Computed values

crystal & symmetry & case & functional & remark & result & measured \\
\hline
TaGe & P213 & interstitial He & r²SCAN & - & binding energy (BE) of one additional He atom -3.58 eV; V(host + one He atom) − V(host) 6.7 Å^3; ΔM$_{tot}$ of the cell on adding one He atom 0.00 μB & - \\
Ti$_5$Al$_2$C$_3$ MAX phase & - & dilute-limit Mn incorporation & r²SCAN & - & E$_{sol}$(Mn) 0.58 eV; dissolution energy of manganese at saturation 0.76 eV; misfit volume of Mn 0.8 Å^3 & - \\
orthorhombic MoGe$_2$ (molybdenum digermanide) & Pnma & - & r²SCAN & - & density 8.50 g/cm^3; signed distance to the hull of all other phases (positive above) -75 meV per atom; crystal binding energy relative to isolated atoms 4.61 eV atom⁻¹; density of states at the Fermi energy 0.10 per eV per atom & MoGe2 (β, MoSi2 type, I4/mmm): density = 8.91 g/cm³ (calculated from X-ray cell) \\
orthorhombic YMg$_2$Pt & Cmcm & - & a learned potential, on slabs that it relaxed and DFT didn't & - & ⟨γ⟩_Wulff (MLIP-relaxed slabs, not DFT-relaxed) 1.20 J m⁻²; area fraction of the dominant facet family in the Wulff shape (MLIP-relaxed slabs, no DFT relaxation) 20 %; equilibrium morphology flatness from MLFF-optimised slabs without DFT re-optimisation 1.015; elongation of the Wulff construction from slabs optimized with a machine learning interatomic potential but not with DFT 1.07; Wulff shape sphericity (MLIP-relaxed slabs, no DFT relaxation) 0.96 & - \\
monoclinic YTi$_7$Si$_8$O$_{28}$ & C2 & - & HSE & - & magnetic moment per atom 0.0 μB/atom & - \\
inverse spinel zinc orthostannate(001) slab & P4$_1$22 & slab: large & the study of adsorption in HSE06 (starting from r2SCAN's structures) & - & OH adsorption energy (HSE06) 1.74 eV & - \\
monoclinic NbO$_2$F (niobium dioxyfluoride) & Cc & - & HSE & - & calculated minimum vertical gap between the valence and conduction bands 4.19 eV & NbO2F (alloy, Pm-3m): band gap = 3.2 eV \\
CuCrHfSe4 & Imma & - & HSE & - & calculated band gap 0.7 eV & - \\
pyrite-type osmium disulfide & - & - & r2SCAN+rVV10 & - & modulus of rigidity (G) 154 GPa; Young's modulus of elasticity 373 GPa & - \\
rhombohedral Fe$_4$Ni(01$\bar{1}$5) slab & R$\bar{3}$m & - & r²SCAN & on (01−15), nearest to Fe & dissociative adsorption barrier of gas-phase H$_2$ (r2SCAN) 0.01 eV & - \\
Mn3Co2RhAs3 & Amm2 & (102) surface & r²SCAN & - & surface energy σ 1.1 J m⁻² & - \\
rhombohedral MnZrO$_3$ & R3c & - & HSE & - & mean atomic volume 12 A^3/atom & - \\